First-principles data

With DFT-PBE, we obtain for Cs2 O3 Po1 in P-3 an atomic volume of 28.6 A^3/atom. Calculations on intermetallic FeNi3 in P63/mmc with DFT-r2SCAN yield an atomic volume of 10.8 A^3/atom. As measured, FeNi3 (Pm-3m) has a volume of 11.14 Å³/atom (diffraction). Calculations on Li2ZrPt in F-43m with DFT-PBE yield an atomic volume of 16.4 A^3/atom. Calculations on potassium tantalum fluoride (KTaF6) in R-3 with r2SCAN0 yield an atomic volume of 14.9 A^3/atom. With r2SCAN+D4, we obtain for Cl1 H1 I1 O1 in P-1 an atomic volume of 22.6 A^3/atom. With DFT-r2SCAN, we obtain for intermetallic Ti2WAu in Fm-3m an atomic volume of 16.1 A^3/atom. Calculations on GdRhBi in F-43m with DFT-r2SCAN yield an atomic volume of 24.7 A^3/atom. With DFT-PBE, we obtain for europium chromium boride (EuCr2B6) in Immm an atomic volume of 9.3 A^3/atom. Calculations on actinium nickel vanadium oxide (Ac2NiVO6) in C2/m with r2SCAN+U yield an atomic volume of 12.4 A^3/atom. Calculations on intermetallic RbKAu5 in R-3m with DFT-r2SCAN yield an atomic volume of 27.6 A^3/atom. Calculations on intermetallic EuPt2In in P63/mmc with DFT-PBE yield an atomic volume of 21.6 A^3/atom. With DFT-HSE06, we obtain for Ba1 Bi1 Br1 O2 in Cmcm an atomic volume of 23.5 A^3/atom. With DFT-r2SCAN, we obtain for protactinium phosphide (PaP2) in C2/m an atomic volume of 21.4 A^3/atom. With DFT-r2SCAN, we obtain for LiCN in P63mc an atomic volume of 15.4 A^3/atom. Experimentally, LiCN (Pnma) has a volume of 17.69 Å³/atom (diffraction). With r2SCAN+D4, we obtain for Si2H3ClF4 in R3m an atomic volume of 18.7 A^3/atom. Calculations on ThAlSi in P-6m2 with DFT-r2SCAN yield an atomic volume of 21.8 A^3/atom. With DFT-r2SCAN, we obtain for thorium vanadium oxide (ThV2O7) in I4/mmm an atomic volume of 12.2 A^3/atom. Experiment gives ThV2O7 (Pna21) a volume of 14.23 Å³/atom (293 K, diffraction). With DFT-r2SCAN, we obtain for LuPaPt2 in Pmmn an atomic volume of 21.7 A^3/atom. Calculations on intermetallic MoIr2Zn in P-6m2 (without spin polarization) with DFT-PBE yield an atomic volume of 14.7 A^3/atom. Calculations on Cd2SiS4 in P-42m with DFT-r2SCAN yield an atomic volume of 24.0 A^3/atom. With DFT-r2SCAN, we obtain for Ge2 Li1 N3 in Imm2 an atomic volume of 11.0 A^3/atom. Calculations on silver manganese fluoride (AgMnF4) in P21/c with r2SCAN+rVV10 yield an atomic volume of 12.9 A^3/atom. Calculations on intermetallic Hf5Mn3Ir2 in R-3m with DFT-r2SCAN yield an atomic volume of 16.3 A^3/atom. With DFT-r2SCAN, we obtain for Li2 Mn2 O1 Te2 in Cmcm an atomic volume of 21.8 A^3/atom.